Simulation summary

Task: estimate the DFT-HSE06 result for O24Pb8SiTi7 [Pm-3m].
Answer: E_form -2.27 eV/atom

Q: What does r²SCAN+rVV10 give for InSbSeZn [R3m]?
A: The E_form is -0.38 eV/atom.

Task: estimate the r²SCAN+rVV10 result for CeCl6Li2 [P-31m].
Answer: E_form -2.20 eV/atom

Q: What does DFT-r2SCAN give for NPbZr2 [P63/mmc]?
A: The E_form is -1.11 eV/atom.

Task: estimate the DFT-r2SCAN result for AsFSrZn [P4/nmm].
Answer: E_form -2.12 eV/atom

Q: What does r²SCAN+rVV10 give for Ce2(CN2)3 [C2/m]?
A: The E_form is -0.90 eV/atom.

Task: estimate the DFT-r2SCAN result for YMnB [Cmcm].
Answer: E_form -0.13 eV/atom

Task: estimate the r²SCAN+rVV10 result for sodium tantalate [C2/m].
Answer: E_form -2.87 eV/atom
In experiments on NaTaO3 (orthorhombic perovskite, Pnma), the formation enthalpy is -1378 kJ/mol (powder, 298 K, oxide melt solution calorimetry with thermochemical cycle).